Computed values

Calculations on a sheet of CdMnBr3Cl with DFT (PBE) yield a largest spin moment on one atom of 4.318 μB.

With HSEsol, we obtain for the (010) surface of Li4GeSiS6 [Cm] (17.7 Å film) a computed smallest direct gap of 3.503 eV.

Calculations on ordered Sn0.25Si0.75(11-20) [R3m, No. 160] (8.1 Å film, hydrogen-capped) with HSE06 hybrid DFT yield a computed smallest direct gap of 1.803 eV.

With HSE06@PBE, we obtain for RbO(010) [Immm, No. 71] (11.9 Å film) an ionization energy of 3.91 eV.

With PBE+D3(BJ), we obtain for Zr2Br7Cl [P1] an energy of mixing from ZrCl4 and ZrBr4 in the P2/c structure of 1.461 meV/atom.

With r2SCAN meta-GGA, we obtain for the (001) surface of TiCu2 [Cmcm] (4.4 Å film) a density of states within about 0.2 eV of the Fermi level of 0.635 states/eV per atom.

With r2SCAN meta-GGA, we obtain for the B(C) defect (site 2 of 3) in SnC [P6_3mc, No. 186] (1 in 24) a lattice constant a of 3.573 Å, a lattice constant c of 17.54 Å, a mean distance from the doped site to its 4 nearest neighbours of 2.208 Å and a change in volume per atom of 0.605 %.

With DFT (PBEsol), we obtain for GeSiN2O(100) [P2_1, No. 4] (4.8 Å film) a surface energy of 1.68 J/m².

With HSE06@PBE, we obtain for the (110) surface of ZnCl2 [I-42d] (7.8 Å film) an electron affinity of 3.41 eV.

Calculations on the (11-20) surface of ScInAl2N4 [P3m1] (6.6 Å film) with DFT-LDA yield an electron affinity of 3.65 eV.

Calculations on Li2PdH2 [Fmmm] with DFT (PBE) (remark: doubtful: it relaxed to a cell whose proportions differ from the given one's by over 8%) yield an elastic constant C44 of 32.51 GPa, a Poisson's ratio (Hill average) of 0.230, a longitudinal speed of sound in a polycrystal of 4.598 km/s, a transverse speed of sound in a polycrystal of 2.722 km/s and an elastic Debye temperature of 417.2 K.

Calculations on the (11-20) surface of LiVO2 [R-3m] (4.1 Å film) with PET-MAD-S 1.6 (machine-learned potential) yield a surface energy of 1.65 J/m².

Calculations on ordered GeS0.25Te0.5Se0.25 [Pm, No. 6] with r2SCAN+rVV10 yield a computed band gap of 0.87 eV.

With DFT (PBEsol), we obtain for TaNbC [P3m1, No. 156] a lattice constant a of 3.101 Å, a lattice constant c of 4.934 Å, a density of 11.55 g/cm³, a mean distance to the nearest neighbour of 2.177 Å and a shortest distance between two atoms of 2.174 Å.

Calculations on a neutral O vacancy (next to 1 Ta and 1 Ti) in Ba3TaTi2O9 [P-3m1] (30-atom cell) with DFT (PBEsol) yield a density of states within about 0.4 eV of the Fermi level of 0.307 states/eV per atom.

Calculations on SnS [Pnma, No. 62] with DFT (PBEsol) yield a volume of 23.4 Å³ per atom. When it is measured, the volume is 24.19 Å³/atom (diffraction).

With DFT (PBEsol), we obtain for Ta6Mo(001) [C2/m, No. 12] (7.2 Å film) a work function of 3.83 eV.

With rev-vdW-DF2, we obtain for a two-dimensional crystal of WSSe [P-3m1, No. 164] (4 layers) an electron effective mass of 0.56 electron masses.

Calculations on orthorhombic PdGe(010) (3.6 Å film) with DFT (PBE) yield a density of states within about 0.4 eV of the Fermi level of 0.570 states/eV per atom.

Calculations on the (110) surface of La2Co3 [Cmce] (4.3 Å film) with MACE-MPA-0 (machine-learned potential) yield a surface energy of 0.82 J/m².

Calculations on ordered Na0.5Li0.5CuO [Immm, No. 71] with PBEsol+U (remark: doubtful: it includes the strain energy of another functional's geometry) yield an energy of mixing from LiCuO and NaCuO in the I4/mmm structure of 47.70 meV/atom.

With rSCAN, we obtain for wurtzite AlSb(11-20) (8.7 Å film) a surface energy of 0.57 J/m².

With PW91, we obtain for the neutral Nb(K) defect in K3B2Nb3O12 [P-62m, No. 189] (40-atom cell, from the pure elements) (remark: doubtful: it includes the strain energy of another functional's geometry) a formation energy of 5.83 eV.

With PBE+D4, we obtain for CsCNO(010) [Pnma, No. 62] (9.6 Å film) an ionization energy of 5.46 eV.

With DFT (PBEsol), we obtain for ordered Sc0.5In0.5N(110) [P4/mmm, No. 123] (6.8 Å film) a mean distance to the nearest neighbour of 2.227 Å, a distance between the film's outermost nuclei of 4.622 Å and a shortest distance between two atoms of 2.171 Å.

With PBE+D3(BJ), we obtain for a neutral S vacancy (site 1 of 4) in Mo3ReS8 [Pmm2] (24-atom cell) (remark: doubtful) a density of states within about 0.4 eV of the Fermi level of 0.324 states/eV per atom.

Calculations on a two-dimensional crystal of beta-GaSe (3 layers) with PBE+D3(BJ) yield an electron effective mass of 0.13 electron masses.

Calculations on the Ga(In) defect in ordered NiAl0.75In0.25 [Im-3m, No. 229] (1 in 4) with DFT (PBEsol) yield a density of states within about 0.4 eV of the Fermi level of 0.456 states/eV per atom.

With HSEsol, we obtain for ordered Hg0.4Zn0.6S [R3m, No. 160] a computed band gap of 1.25 eV.

Calculations on TiTaSi2(11-20) [P-6m2, No. 187] (8.7 Å film) with MS2 (remark: doubtful: it includes the strain energy of another functional's geometry) yield a surface energy of 2.15 J/m².

With DFT (PBEsol), we obtain for ordered Cd0.5Zn0.5Se [P3m1, No. 156] a computed widest gap near the Fermi level of 0.662 eV and a computed gap between filled and empty levels of 0.662 eV. In the lab, Cd0.5Zn0.5Se (alloy, F-43m) shows a band gap of 2.1 eV (experimental value quoted from Adachi's 2009 compilation).

Calculations on the (11-20) surface of Cd5STe4 [R3m] (6.8 Å film) with DFT (PBEsol) yield an electron affinity of 3.88 eV.